{"compound": "silicon carbide", "space_group": "P6̄m2, no. 187", "experimental value": "SiC (phase not stated): formation enthalpy = -66.98 kJ/mol (298 K)", "method": "r2SCAN+D3(BJ)", "formation energy per atom [eV/atom]": 1.07}
{"compound": "Ba₂PbAs₂ (barium lead arsenide)", "space_group": "Cmc2₁, no. 36", "method": "r2SCAN meta-GGA", "remark": "doubtful: it includes the strain energy of another functional's geometry", "formation energy per atom [eV/atom]": -1.06}
{"compound": "CoNiB (cobalt nickel boride)", "space_group": "Fmmm, no. 69", "method": "DFT-LDA", "remark": "doubtful: it includes the strain energy of another functional's geometry", "formation energy per atom [eV/atom]": -0.37}
{"compound": "terbium vanadate", "space_group": "I4₁/amd, no. 141", "method": "PBE+U", "formation energy per atom [eV/atom]": -3.21}
{"compound": "cubic barium titanate", "space_group": "Pm3̄m, no. 221", "experimental value": "BaTiO3 (P4mm): formation enthalpy = -1660 kJ/mol (298 K, Barin's thermochemical tables)", "method": "DFT (PBE)", "remark": "doubtful: it includes the strain energy of another functional's geometry", "formation energy per atom [eV/atom]": -3.05}
{"compound": "ordered Sn₀.₅Si₀.₅O₂", "space_group": "P3̄m1, no. 164", "method": "DFT (PBE)", "formation energy per atom [eV/atom]": -1.80}
{"compound": "ZrTiMo₂Si₄ (zirconium titanium molybdenum silicide)", "space_group": "Pmm2, no. 25", "method": "r2SCAN meta-GGA", "formation energy per atom [eV/atom]": -0.30}
{"compound": "Al₂NP", "space_group": "P3m1, no. 156", "method": "PET-OMat-S (machine-learned potential)", "remark": "doubtful: it includes the strain energy of another functional's geometry", "formation energy per atom [eV/atom]": -0.49}
{"compound": "CaZnGe₂O₆", "space_group": "P4/mmm, no. 123", "method": "DFT (PBEsol)", "formation energy per atom [eV/atom]": -1.72}
{"compound": "Cd₃HgZn₂Se₆ (cadmium mercury zinc selenide)", "space_group": "Cm, no. 8", "method": "r2SCAN meta-GGA", "formation energy per atom [eV/atom]": -0.68}
{"compound": "indium monosulfide", "space_group": "I4/mcm, no. 140", "experimental value": "InS (Pnnm): formation enthalpy = -33.6 kcal/mol (298 K, combustion calorimetry)", "method": "MACE-MPA-0 (machine-learned potential)", "formation energy per atom [eV/atom]": -0.44}
{"compound": "CaMnFeP₂ (calcium manganese iron phosphide)", "space_group": "I4̄m2, no. 119", "method": "DFT (PBE)", "remark": "doubtful: it includes the strain energy of another functional's geometry", "formation energy per atom [eV/atom]": -0.78}
{"compound": "AgKTa2S6", "space_group": "Cmmm", "method": "optB88-vdW", "formation energy per atom [eV/atom]": -1.05}
{"compound": "Sn₅ZnSe₆ (tin zinc selenide)", "space_group": "R3, no. 146", "method": "DFT-LDA", "remark": "doubtful: it includes the strain energy of another functional's geometry", "formation energy per atom [eV/atom]": -0.20}
{"compound": "TaTi3Si8", "space_group": "Pmm2", "method": "DFT (PBEsol)", "formation energy per atom [eV/atom]": -0.60}
{"compound": "GdIr4B4", "space_group": "P42/n", "method": "PBE+U", "formation energy per atom [eV/atom]": -0.55}
{"compound": "B2 NiMn", "method": "DFT (PBE)", "formation energy per atom [eV/atom]": -0.05}
{"compound": "ScPb₂AsO₆", "space_group": "Fm3̄m, no. 225", "method": "DFT (PBE)", "formation energy per atom [eV/atom]": -1.72}
{"compound": "TaVN₂ (tantalum vanadium nitride)", "space_group": "Imm2, no. 44", "method": "revPBE", "remark": "doubtful: it includes the strain energy of another functional's geometry", "formation energy per atom [eV/atom]": -0.98}
{"compound": "ScAlO3", "space_group": "R32", "method": "AM05", "remark": "doubtful: it includes the strain energy of another functional's geometry", "formation energy per atom [eV/atom]": -3.33}
{"compound": "Ta4NbMoC2N4", "space_group": "P3m1", "method": "DFT (PBE)", "formation energy per atom [eV/atom]": -0.83}
{"compound": "Ge₂Si₃C₃Sn₂", "space_group": "P3m1, no. 156", "method": "PW91", "remark": "doubtful: it includes the strain energy of another functional's geometry", "formation energy per atom [eV/atom]": 0.40}
{"compound": "4H-GaN", "space_group": "P63mc", "system": "started as P63mc", "method": "r2SCAN+D3(BJ)", "remark": "doubtful: it includes the strain energy of another functional's geometry", "formation energy per atom [eV/atom]": -0.38}
{"compound": "Nb₃VO₈ (niobium vanadium oxide)", "space_group": "C222, no. 21", "method": "DFT-LDA", "remark": "doubtful: it includes the strain energy of another functional's geometry", "formation energy per atom [eV/atom]": -2.87}